DFT results

r²SCAN+U run on rhombohedral La2CuFeO6 (space group R-3, #148) finished: largest atom-resolved magnetic moment = 3.76 μ_B, saturation magnetisation μ_0M_s = 0.30 T, E(lowest non-FM order) − E(FM) = 112 meV per magnetic atom
r²SCAN0 run on trigonal lithium hexafluorophosphate (space group P-31c, #163) finished: ΔHf = -3.06 eV atom⁻¹ [experiment: LiPF6 (R-3): formation enthalpy -2296 kJ/mol (298.15 K)]
HSE06 run on cubic lead metagermanate (space group Pm-3m, #221) finished: calculated E_gap = 0.86 eV [experiment: PbGeO3 (phase not stated): optical gap 3.94 eV (powder, nanostructure, flower-like microstructures of nanorods 100-300 nm wide, optical absorption edge)]
r2SCAN run on L12 Fe3Ga finished: density = 8.16 g/cm3, crystal binding energy relative to isolated atoms = 4.33 eV atom⁻¹, electronic density of states at the Fermi level N(EF) = 0.39 per eV per atom
r2SCAN run on tetragonal ThFe2P2 (space group I4/mmm, #139) finished: ΔHf = -0.86 eV atom⁻¹
diffusion Monte Carlo on cohesion (with LDA's fixed nodes) run on anti-Ruddlesden–Popper Ca4As2O (space group I4/mmm, #139) finished: DMC cohesive energy = 4.17 eV atom⁻¹
r2SCAN run on tetragonal MnNi3 (space group I4/mmm, #139) finished: density = 8.54 g/cm3, formation energy ΔEcp relative to the most competing phases = 70 meV atom⁻¹, crystal binding energy relative to isolated atoms = 4.43 eV atom⁻¹, electronic density of states at the Fermi level N(EF) = 0.91 per eV per atom
r2SCAN run on monoclinic BaZn(CN)4 (space group P2/c, #13) finished: ΔHf = -0.15 eV atom⁻¹
r2SCAN run on hexagonal KCaAs (space group P-6m2, #187) finished: cell volume per atom = 36.5 Å³/atom
HSE06 run on orthorhombic LiSiB (space group Pnma, #62) finished: cell volume per atom = 10.7 Å³/atom
r2SCAN run on α-lithium metaaluminate (space group R-3m, #166) finished: cell volume per atom = 8.0 Å³/atom [experiment: LiAlO2 (P41212): volume 10.43 Å³/atom (345 K, diffraction)]
r²SCAN+rVV10 run on CsPt2O3 (space group R-3m) finished: magnetic moment per atom = 0.00 μB per atom
PBE run on tetragonal Lu2RhAuSb2 (space group I-42d, #122) finished: cell volume per atom = 23.6 Å³/atom
r2SCAN run on orthorhombic GdPd6Pt2Bi (space group Amm2, #38) finished: density = 13.74 g/cm3, formation energy ΔEcp relative to the most competing phases = 28 meV atom⁻¹, crystal binding energy relative to isolated atoms = 4.70 eV atom⁻¹, electronic density of states at the Fermi level N(EF) = 0.42 per eV per atom
r2SCAN run on hexagonal KYPt2As2 (space group P63/mmc, #194) finished: cell volume per atom = 23.2 Å³/atom
r²SCAN+U+rVV10 run on rhombohedral LiMnPO4·6H2O (space group R3, #146) finished: cell volume per atom = 8.2 Å³/atom